Simulation summary

cubic Co$_{9}$Si$_{4}$V$_{3}$ (Pm$\bar{3}$m)
functional: DFT-PBEsol
V/N: 10.8 Å3/atom

HfFe3Ag2As4 (P21/m)
functional: r²SCAN+rVV10
V/N: 16.7 Å3/atom

trigonal Ba$_{4}$LiMnO$_{12}$TeW (P3m1)
functional: r²SCAN+U
V/N: 13.8 Å3/atom

monoclinic Sc$_{2}$Se$_{5}$Si (C2/m)
functional: r²SCAN+rVV10
V/N: 24.4 Å3/atom

orthorhombic AuBiW$_{5}$ (Pmm2), spin polarization neglected
functional: DFT-r2SCAN
V/N: 18.6 Å3/atom

triclinic FIr$_{2}$O$_{3}$ (P$\bar{1}$)
functional: DFT-r2SCAN
V/N: 11.0 Å3/atom

HfZrTi2Mn8 (R3m)
functional: DFT-r2SCAN
V/N: 15.2 Å3/atom

rhombohedral Ni$_{3}$PdSb$_{3}$ (R$\bar{3}$m)
functional: DFT-r2SCAN
V/N: 17.1 Å3/atom

orthorhombic O$_{6}$Ru$_{2}$Si (Pnma)
functional: DFT-r2SCAN
V/N: 10.8 Å3/atom

triclinic AgCuF$_{6}$S (P1)
functional: r²SCAN+rVV10
V/N: 13.2 Å3/atom

Cu2MnCl4 (I-42m)
functional: DFT-HSE06
V/N: 23.8 Å3/atom

monoclinic SeTe$_{2}$V$_{3}$ (C2/m)
functional: r²SCAN+rVV10
V/N: 21.1 Å3/atom

orthorhombic Ge$_{3}$Zr$_{2}$ (C222$_{1}$)
functional: DFT-r2SCAN
V/N: 18.7 Å3/atom

cubic GePd$_{2}$Sc (Fm$\bar{3}$m)
functional: DFT-r2SCAN
V/N: 16.0 Å3/atom

tetragonal Mn$_{4}$NbSbSnTi (P4/mmm)
functional: DFT-r2SCAN
V/N: 16.3 Å3/atom

orthorhombic LuNiO$_{3}$ (lutetium nickelate) (Cmc2$_{1}$)
functional: DFT-r2SCAN
V/N: 11.5 Å3/atom
measured: LuNiO3 (P21/c): volume 10.31 Å³/atom (diffraction)

Sc2VTe5 (C2/m)
functional: r²SCAN+rVV10
V/N: 28.5 Å3/atom

triclinic CoCuF$_{7}$Sc (P$\bar{1}$)
functional: r²SCAN+U
V/N: 12.1 Å3/atom

In2Sn3Si2 (P1)
functional: DFT-r2SCAN
V/N: 28.9 Å3/atom

orthorhombic Ca$_{2}$H$_{6}$Sr (Pnma)
functional: DFT-r2SCAN
V/N: 12.8 Å3/atom

monoclinic O$_{6}$RhRu$_{2}$ (C2/m)
functional: DFT-r2SCAN
V/N: 10.3 Å3/atom

triclinic Al$_{2}$FeTe$_{6}$Zn (P1)
functional: r²SCAN+rVV10
V/N: 28.5 Å3/atom

tetragonal AuLuRuSc (P4/nmm)
functional: DFT-PBEsol
V/N: 18.4 Å3/atom

cubic FeSnV$_{6}$ (Pm$\bar{3}$)
functional: DFT-r2SCAN
V/N: 13.9 Å3/atom